DFT results

compound; symmetry; case; lab value; functional; remark; result
MnSe₂Zn; No. 156; (11-20) surface, 8.1 Å film; -; LDA; -; electron affinity 4.44 eV
ordered YPtSn₀.₂₅Ge₀.₇₅; No. 215; -; -; r²SCAN; -; average DOS within approximately ±0.4 eV of the Fermi level 0.872 states/eV per atom
P₂PtSe₆Sn; No. 5; free-standing 2D crystal, 1 layer; -; rev-vdW-DF2; -; ionisation energy 5.60 eV
As₂In₆P₃Sb; No. 157; (10-10) surface, 19.2 Å film; -; PBEsol; -; ionisation energy 4.80 eV
CNTi₂; No. 12; (010) surface, 4.5 Å film; -; PBE; doubtful: it includes the strain energy of another functional's geometry; surface formation energy 3.43 J/m^2
ordered CsGeCl₁.₅Br₁.₅; No. 8; -; -; PET-OMat-S+D3(BJ) (machine-learned potential); -; E_f -1.51 eV per atom
TiTa2Si6; C222; -; -; PBE; doubtful: it includes the strain energy of another functional's geometry; E_f -0.51 eV per atom
SrI₂ (strontium iodide); No. 62; (100) surface, 18.9 Å film; -; PBE; -; ionisation energy 6.28 eV
La₂N₄O₃Si₃; No. 113; B-on-Si substitution (next to 4 N), 16.7% B; -; HSEsol; -; "computed largest energy gap near the Fermi level 2.851 eV; computed HOMO-LUMO gap 0.453 eV; total magnetization of the cell 0.999 Bohr magnetons; highest spin moment of any atom 0.172 Bohr magnetons"
GaP (gallium(III) phosphide); No. 166; Si-on-P substitution, under +0.75% of biaxial strain in the (0001) plane, 1 in 14; -; PBEsol; -; "unit cell dimension a 3.856 Å; cell parameter along the c axis 19.11 Å; average distance from the impurity site to the 4 nearest atoms 2.353 Å; relative change in volume per atom 0.424 %"
CsRbSe₃; No. 36; -; -; PBE; -; "hole conductivity effective mass (directional harmonic mean) 2.062 m0; formation energy referenced to the Cmc21 phases of Rb₂Se₃ and Cs₂Se₃ 10.35 meV atom⁻¹"
Na3Li3Cl4I2; P2/m; (110) surface, 6.9 Å film; -; PBEsol; -; electron affinity 2.05 eV
ordered InP₀.₅As₀.₅; No. 160; (11-20) surface, 10.6 Å film; -; HSE06; -; computed E_g^dir 1.567 eV
Hf₂S₆Ti; No. 12; free-standing 2D crystal, 2 layers; -; r2SCAN+D3(BJ); -; hole conductivity effective mass (directional harmonic mean) 0.245 m0
CaHfO₆PbSn; No. 25; -; -; PBE; -; volume per atom 14.1 Å³/atom
MnN₂Na₂; No. 164; (11-20) surface, 4.5 Å film; -; PBEsol; -; "mean nearest-neighbour (NN) spacing 1.984 Å; separation of the film's two opposite outermost atomic planes 4.598 Å; shortest nearest-neighbor distance 1.665 Å"
LaNb₂O₈Y; No. 5; Mo-on-Nb substitution (site 1 of 2), 1 in 4; -; PBEsol; -; total magnetization of the cell 1 Bohr magnetons
CoMn₂Ni; No. 123; -; -; LDA; -; "average DOS within approximately ±0.2 eV of the Fermi level 1.117 states/eV per atom; ⟨v_F⟩ 2.325 10⁵ m/s; spin polarisation of the electronic states near the Fermi level 31.72 %; highest spin moment of any atom 3.026 Bohr magnetons"
Y2ScGaN4; Cm; (010) surface, 8.1 Å film; -; PBEsol; -; electron affinity 2.83 eV
AsFeSi; No. 216; neutral antisite As on the Si sublattice, 24-atom cell, from the pure elements; -; PET-OMat-S (machine-learned potential); -; formation energy E_f 0.38 eV
Ge₃NiPt₂Ti₃; No. 119; (100) surface, 8.3 Å film; -; r²SCAN; -; work function Φ 4.20 eV
CoFe₂Mn; No. 65; -; -; PBEsol; -; "average DOS within approximately ±0.2 eV of the Fermi level 1.333 states/eV per atom; ⟨v_F⟩ 2.444 10⁵ m/s; spin polarisation of the electronic states near the Fermi level 3.42 %; highest spin moment of any atom 2.282 Bohr magnetons"
CuNb; No. 194; Ta-on-Nb substitution, 1 in 16; -; PBEsol; -; average DOS within approximately ±0.4 eV of the Fermi level 0.842 states/eV per atom
VSe₂ (vanadium diselenide); No. 164; free-standing 2D crystal, 2 layers; VSe2 (P-3m1): work function = 5 eV (film, 1 layer, 300 K, synchrotron photoemission); r²SCAN; doubtful; work function Φ 5.06 eV